Simulation summary

Formula & Symmetry & System & Theory & Remark & Result & expt. \\
\hline
B2 TiCu & - & - & DFT-LDA & - & calculated VBM–CBM gap 0.00 eV & - \\
trigonal Zn$_{3}$S$_{2}$Te & P3m1, No. 156 & - & Stillinger-Weber (force field) & - & atomic volume 22.9 Å^3/atom & - \\
Rb4CuAsBr3 & P-6m2 & - & DFT (PBE) & - & a-axis lattice constant 10.15 angstrom; cell length c 4.407 angstrom; mass density 3.039 g/cc; avg. NN distance r$_{NN}$ 3.186 angstrom & - \\
Heusler MgNi$_{2}$In & - & +0.75% biaxial strain in the (001) plane & optB88-vdW & - & atomic volume 14.7 Å^3/atom & - \\
W3MoS7Se & P3m1 & +1% biaxial strain in the (0001) plane & PBE+D3(BJ) & without LO-TO splitting & highest phonon wavenumber at q = 0 (without LO–TO splitting) 459 cm^-1 & - \\
orthorhombic Sr$_{2}$Ca$_{2}$As$_{2}$O & Cmm2, No. 35 & - & PBE0@PBE & - & calculated minimum direct band gap 2.836 eV & - \\
tetragonal AgAlTi$_{2}$O$_{6}$ & P4/mmm, No. 123 & - & MACE-MPA-0 (machine-learned potential) & - & atomic volume 11.3 Å^3/atom & - \\
trigonal ordered GaTe$_{0.5}$Se$_{0.5}$ & P-3m1, No. 164 & -3.6% uniaxial strain along [0001] & PBE+D3(BJ) & without LO-TO splitting & highest phonon wavenumber at q = 0 (without LO–TO splitting) 297 cm^-1 & - \\
orthorhombic HfNbO4 & No. 65 & - & r2SCAN meta-GGA & - & lowest optical-branch frequency at the BZ center (negative for an imaginary mode) 109.5 cm^-1 & - \\
orthorhombic strontium stannate & Imma, No. 74 & - & r2SCAN meta-GGA & - & atomic volume 13.3 Å^3/atom & SrSnO3 (Pnma): volume = 13.07 Å³/atom (diffraction) \\
CsCl-type nickel monoaluminide & - & -2.4% uniaxial strain along [001] & EAM (force field) & - & strain energy 1.793 meV per atom; uniaxial stress (tension positive) -2.337 GPa & - \\
trigonal ordered GaTe$_{0.25}$Se$_{0.75}$ & P3m1, No. 156 & at 4 GPa & PBEsol+D3(BJ) & - & m$_{e}$* 0.28 mₑ & - \\
MnCo2 & P-3m1 & -1% uniaxial strain along [1-100] & r2SCAN meta-GGA & - & density of electronic states g(E) within roughly 0.2 eV on either side of the Fermi level 1.477 states/eV per atom; Fermi-surface average of v$_{F}$ 2.968 10⁵ m/s & - \\
tetragonal erbium niobate & I-4m2, No. 119 & - & DFT (PBE) & - & highest spin magnetic moment among all atomic sites 2.865 μB & - \\
trigonal Ge$_{2}$Bi$_{2}$Se$_{5}$ & P-3m1, No. 164 & - & DFT-LDA & - & atomic volume 24.3 Å^3/atom & - \\
monoclinic Mg$_{5}$Zn$_{2}$O$_{7}$ & C2/m, No. 12 & +1.5% uniaxial strain along [010] & r2SCAN meta-GGA & - & lowest optical-branch frequency at the BZ center (negative for an imaginary mode) 165.6 cm^-1; average ε$_{∞}$ 3.438; isotropically averaged refractive index n(λ → ∞) 1.854 & - \\
rhombohedral PbHgSTe & R3m, No. 160 & - & HSE06 hybrid DFT & - & calculated minimum direct band gap 0.560 eV & - \\
trigonal Pb$_{3}$ZnSe$_{4}$ & P3m1, No. 156 & - & DFT (PBE) & - & directional harmonic mean hole mass ⟨1/m$_{h}$*⟩⁻¹ 0.505 mₑ & - \\
hexagonal KNaBeF$_{4}$ & P6$_{3}$, No. 173 & - & DFT (PBEsol) & doubtful & directional harmonic mean hole mass ⟨1/m$_{h}$*⟩⁻¹ 5.744 mₑ & - \\
orthorhombic AuBiH$_{4}$ & Cmmm, No. 65 & at 2 GPa & optB88-vdW & - & density of electronic states g(E) within roughly 0.2 eV on either side of the Fermi level 0.229 states/eV per atom & - \\
monoclinic BaZrAl$_{8}$ & C2/m, No. 12 & - & r2SCAN meta-GGA & - & a-axis lattice constant 11.88 angstrom; lattice constant b 4.582 angstrom; cell length c 8.118 angstrom; mass density 3.562 g/cc; avg. NN distance r$_{NN}$ 2.707 angstrom; cell angle beta (conventional cell) 110.4 degrees & - \\
orthorhombic Cr$_{2}$PBr$_{2}$I & Pmm2, No. 25 & +3% shear strain between [100] and [001] & DFT-LDA & - & total magnetic moment per atom 1.00 Bohr magnetons per atom & - \\
monoclinic ordered Ga$_{0.75}$Al$_{0.25}$Sb & Pc, No. 7 & - & SevenNet-l3i5 (machine-learned potential) & - & atomic volume 29.7 Å^3/atom & - \\
trigonal Ga$_{5}$AlN$_{4}$P$_{2}$ & P3m1, No. 156 & -4.5% biaxial strain in the (0001) plane & DFT (PBEsol) & - & density of electronic states g(E) within roughly 0.4 eV on either side of the Fermi level 0.124 states/eV per atom & - \\
monoclinic Ga$_{4}$Al$_{2}$P$_{3}$As$_{3}$ & Cm, No. 8 & +3% uniaxial strain along [010] & PET-OMat-S (machine-learned potential) & - & strain energy 6.519 meV per atom; uniaxial stress (tension positive) 3.102 GPa & - \\
orthorhombic NbRuO$_{4}$ & Cmmm, No. 65 & +1% biaxial strain in the (010) plane & r2SCAN meta-GGA & doubtful: the average over energy may be far from the value at the Fermi level itself, and can even change the other way & density of electronic states g(E) within roughly 0.2 eV on either side of the Fermi level 0.586 states/eV per atom & - \\
tetragonal ZrTiPd$_{2}$Sn$_{2}$ & P-4m2, No. 115 & at 2 GPa & DFT (PBE) & - & lowest optical-branch frequency at the BZ center (negative for an imaginary mode) 95.16 cm^-1 & - \\
monoclinic Si$_{5}$C$_{3}$ & Pm, No. 6 & at 6 GPa & r2SCAN meta-GGA & - & atomic volume 11.2 Å^3/atom & - \\
ordered SnSe$_{0.5}$S$_{1.5}$ & - & ultrathin sheet, +3% biaxial strain in its plane & DFT (PBE) & - & EA 5.42 eV & - \\
RuNi & P3m1 & - & DFT (PBE) & doubtful: it includes the strain energy of another functional's geometry & formation energy per atom 0.13 eV per atom & - \\
tetragonal Sn$_{2}$ZrTiO$_{6}$ & P4mm, No. 99 & - & revTPSS & doubtful & m$_{e}$* 0.91 mₑ & - \\
CoNi3Ge2Si2 & Pm & - & r²SCAN+SOC & - & density of electronic states g(E) within roughly 0.2 eV on either side of the Fermi level 0.263 states/eV per atom & - \\